| Crystal | Space group | System | Functional | Remark | Calculated band gap [eV] | measured |
|---|---|---|---|---|---|---|
| GePd$_4$ | P4/nbm, no. 125 | cell parameters taken from Au$_4$Ge | optB88-vdW | - | 0.00 | - |
| Ag$_2$Au$_4$Ca | I4/mmm, no. 139 | - | HLE17 | - | 0.00 | - |
| MnPdNi | C2/m | at 2.5 GPa | PBEsol+DMFT | - | 0.00 | - |
| Cd3ZnS3Te | P3m1 | -1% uniaxial strain along [11-20] | CAM-B3LYP | - | 3.09 | - |
| Sr2Tl2Se5 | Ima2 | - | AM05 | - | 0.00 | - |
| PF3 | P63 | at 4 GPa | DD-r²SCANH | - | 10.17 | - |
| C$_4$MnNSe$_5$ | C2/c, no. 15 | - | r²SCANh | - | 1.60 | - |
| Ag$_4$Cl$_5$Cu | R3m, no. 160 | - | AM05 | - | 0.35 | - |
| BaSiZn | P6$_3$/mmc, no. 194 | (10-10) in-plane biaxial strain of +2.4% | MVS | - | 0.00 | - |
| Bi$_2$O$_2$Se (bismuth oxyselenide) | I4/mmm, no. 139 | uniaxial strain ε = -0.75% along [100] | LDA | - | 0.29 | - |
| Mo$_2$Se$_8$Zr | P-3m1, no. 164 | - | HSE06+D3(BJ) | - | 0.51 | - |
| Co$_5$CuPt | I4mm, no. 107 | +0.75% [110]/[001] shear strain | HSE12 | - | 0.00 | - |
| ScAs (scandium arsenide) | P6$_3$/mmc, no. 194 | - | HSE | - | 0.00 | ScAs (Fm-3m): band gap 0 eV (metallic, no gap) |
| AsGaIn$_4$P$_4$ | R3m, no. 160 | - | HSE | - | 0.90 | - |
| InGaB2As4 | Cm | - | HSE | - | 0.89 | - |
| CuAgCdGeSe2Te2 | P1 | -1% uniaxial strain along [010] | HSE | - | 0.70 | - |
| GeHg$_3$O$_4$ | P1, no. 1 | (100) in-plane biaxial strain of +0.75% | HSE06+D3(BJ) | - | 2.76 | - |
| CMoNZr | P4mm, no. 99 | - | optB88-vdW | - | 0.00 | - |
| Al$_3$As$_2$InP$_2$ | Pm, no. 6 | cell parameters taken from GaAl$_3$As$_2$P$_2$ | r²SCAN | - | 1.73 | - |
| Ta3WTi2C6 | P-3m1 | -1% uniaxial strain along [11-20] | vdW-DF3-opt1 | - | 0.00 | - |
| HF (hydrogen fluoride) | Fm-3m, no. 225 | under 1.5 GPa | HSE | - | 5.15 | - |
| Co$_4$Ga$_3$Mn | Pmmm, no. 47 | (100) in-plane biaxial strain of +1.6% | r²SCAN | doubtful | 0.00 | - |
| Y2NiPdSi | Imm2 | - | r²SCAN | - | 0.00 | - |
| AgAuO$_2$ | R-3m, no. 166 | - | LDA | - | 0.00 | - |